Computed values

Calculations on B3AlP3As (Pmm2) with LDA yield a volume of 13.7 Å³ per atom.
With r²SCAN, we obtain for ordered Ba0.5Sr0.5SnS2 (P2/m, monoclinic) a lowest optical phonon at the zone centre (negative if imaginary) of -73.60 cm⁻¹, a mean electronic relative permittivity of 7.377 and a long-wavelength refractive index (mean over directions) of 2.716.
Calculations on La4Pt3O8 (I4/mmm, tetragonal) (cell parameters taken from La4Ni3O8) with r²SCAN yield a lowest optical phonon at the zone centre (negative if imaginary) of -116.4 cm⁻¹.
Calculations on heazlewoodite-type Ni3Se2 with WC yield an energy of formation of -0.16 eV per atom. When it is measured, the formation enthalpy is -179.5 kJ/mol (298.15 K, direct reaction calorimetry).
Calculations on WCl6 (R-3) (at 2 GPa) with rev-vdW-DF2 (remark: without LO-TO splitting) yield a top optical phonon of 408 cm⁻¹. Measurements on WCl6 (R-3) at ambient pressure find a highest zone-centre phonon of 409 cm⁻¹ (powder, 295 K, FT-Raman).
With PET-OMAD-S (machine-learned potential), we obtain for NaCuC2 (P4/mmm, tetragonal) (biaxial ε∥ = +1%, (110) plane) an energy relative to the unstrained cell of 2.613 meV/atom and a mean in-plane stress, positive in tension of 2.395 GPa.
Calculations on TaVSi2As2 (P4mm) with PET-OMat-S (machine-learned potential) yield an energy of formation of -0.46 eV per atom.
With rVV10, we obtain for MgCuPd2 (P4/mmm) (remark: doubtful) a density of states within about 0.2 eV of the Fermi level of 0.293 states/eV per atom.
With DD-r2SCANH, we obtain for HfSnO4 (C2/c, monoclinic) (biaxial ε∥ = +0.75%, (100) plane) a calculated smallest direct gap of 5.843 eV.
Calculations on YRhCuZn (F-43m, cubic) with r²SCAN yield a density of states within about 0.2 eV of the Fermi level of 0.551 states/eV per atom and a mean Fermi velocity of 5.804 10⁵ m/s.
With r2SCAN-L, we obtain for Zr2S (P6_3/mmc, hexagonal) a density of states within about 0.2 eV of the Fermi level of 0.424 states/eV per atom.
Calculations on TiPdIn (P6_3/mmc, hexagonal) (cell parameters taken from TiPdAl) with GGA-PBEsol yield a density of states within about 0.2 eV of the Fermi level of 0.661 states/eV per atom, a Drude plasma energy (mean over directions) of 4.625 eV, a Drude plasma energy (in the basal plane) of 2.974 eV, a Drude plasma energy (along c) of 6.817 eV, a resistivity times mean free path, ρλ (mean over directions) of 10.48 10⁻¹⁶ Ω m² and a resistivity times mean free path, ρλ (in the basal plane) of 23.07 10⁻¹⁶ Ω m².